formula, space group, system, experiment, method, remark, result
CuBr, Fm-3m, -, "CuBr (F-43m): bulk modulus = 36.6 GPa (powder, high-pressure neutron diffraction)", DFT-LDA, -, bulk elastic modulus 80 GPa
Al3Ga2InN6, "P31m, trigonal", -, -, GGA-PBE, -, wavenumber of the lowest-lying optical phonon at the Brillouin zone centre (negative if imaginary) 155.1 cm-1; one-third of the trace of the high-frequency dielectric tensor 5.466; mean long-wavelength refractive index 2.338; double refraction (n_e − n_o) 0.047
B4N3P, "Cm, monoclinic", -, -, r²SCAN, -, cell parameter a 9.090 Å; unit-cell edge length b 2.728 Å; lattice constant c 4.779 Å; D_calc 3.310 g/cm3; mean NN distance 1.623 Å; lattice angle β of the conventional cell 100.3 deg
TlCsI2, "P-3m1, trigonal", -, -, GGA-PBE, -, C13 8.09 GPa; C33 18.31 GPa; C44 7.13 GPa; Poisson's ratio ν_H in the Hill approximation 0.317; polycrystalline longitudinal sound velocity 1.875 km s⁻¹; transverse sound velocity v_t of the polycrystalline aggregate 0.971 km s⁻¹
Y2O2Se, P-3m1, +2% uniaxial strain along [0001], -, GW (G0W0 from PBE), -, calculated bandgap 3.46 eV
AlHgSc6C2, "P4/mmm, tetragonal", under biaxial strain of -1.5% in the (001) plane, -, LDA (VWN), -, density of states within about 0.2 eV of the Fermi energy 0.698 states/eV per atom
1T-SnSe2, "P-3m1, trigonal", -, "smallest direct gap = 1.62 eV (CdI2 type, single crystal, 300 K, forbidden direct transitions, optical absorption edge)", GW (G0W0 from PBEsol), -, "calculated direct gap E_g,dir 1.314 eV"
AlNiRuTi, "P4mm, tetragonal", -, -, GGA-PBEsol, -, heat of formation -0.67 eV atom⁻¹
ilmenite-type MgGeO3, "R-3, rhombohedral", -, "longitudinal speed of sound = 7.97 km/s (ilmenite structure, polycrystal), transverse speed of sound = 4.21 km/s (ilmenite structure, polycrystal)", GGA-PBEsol, -, C33 288.0 GPa; C44 84.34 GPa; Poisson's ratio ν_H in the Hill approximation 0.263; polycrystalline longitudinal sound velocity 7.907 km s⁻¹; transverse sound velocity v_t of the polycrystalline aggregate 4.481 km s⁻¹; Debye temperature from elastic wave velocities 693.5 K
GaYN2, "R-3m, rhombohedral", in the unit cell of YInN2, -, GGA-PBE, doubtful, one-third of the trace of the high-frequency dielectric tensor 10.73; mean long-wavelength refractive index 3.276
berlinite AlPO4, -, applied [0001]–[11-20] shear of +2.25%, -, GGA-PBE, -, strain energy 0.877 meV atom⁻¹; tangential stress 0.887 GPa
ZrMoC2, P4/mmm, -, -, GGA-PBE, doubtful: it includes the strain energy of another functional's geometry, heat of formation -0.38 eV atom⁻¹
cubic SnCsBr3, "Pm-3m, cubic", under biaxial strain of +1% in the (110) plane, -, GW (G0W0 from PBEsol), -, "calculated direct gap E_g,dir 1.158 eV"
Sn3As2, "Pn-3m, cubic", under 0.5 GPa pressure, -, GGA-PBEsol, -, average volume per atom 29.6 Å³ per atom
Zr2Se3S3, -, "two-dimensional structure, under an in-plane biaxial strain of +1%", -, DFT-LDA, -, mean NN distance 2.406 Å; geometric thickness (center to center of the outermost atoms) 6.140 Å; shortest Se–neighbor distance in the first coordination shell 2.245 Å; maximum distance from Se to its first-shell neighbors 2.796 Å
Al2In4PSb5, "P3m1, trigonal", -, -, SevenNet-0 (machine-learned potential), -, average volume per atom 32.4 Å³ per atom
spinel Rh2CuSe4, -, -, a = 10.263 Å (spinel), GGA-PBEsol, -, cell parameter a 10.23 Å; D_calc 7.269 g/cm3; mean NN distance 2.403 Å; shortest Rh–neighbor distance in the first coordination shell 2.466 Å; maximum distance from Rh to its first-shell neighbors 2.466 Å
Al2GaBN4, "Cm, monoclinic", -, -, GGA-PBE, -, cell parameter a 20.84 Å; unit-cell edge length b 2.907 Å; lattice constant c 5.198 Å; D_calc 4.018 g/cm3; mean NN distance 1.764 Å; lattice angle β of the conventional cell 91.19 deg
SrCaHf2O6, I-42m, -2.4% biaxial strain in the (001) plane, -, DFT-LDA, -, calculated bandgap 4.09 eV
Bi2Te2Se, -, "sheet, +3% biaxial strain in its plane", -, WC, -, hole eff. mass (directional harmonic avg.) 0.537 mₑ
NbNa3S4, "P-43m, cubic", -, -, GGA-PBEsol, -, electron effective mass 2.37 mₑ
HfS2, "Pa-3, cubic", -, -, SevenNet-l3i5+D3(BJ) (machine-learned potential), -, Debye temperature from elastic wave velocities 289.0 K
CoFeCrScO6, "R3, rhombohedral", applied [1-100]–[0001] shear of +2.25%, -, r²SCAN, -, total magnetic moment per atom 0.80 Bohr magnetons per atom
ScTiAl2O6, R3, -, -, GGA-PBEsol, -, cell parameter a 5.019 Å; lattice constant c 13.26 Å; D_calc 4.182 g/cm3; mean NN distance 1.907 Å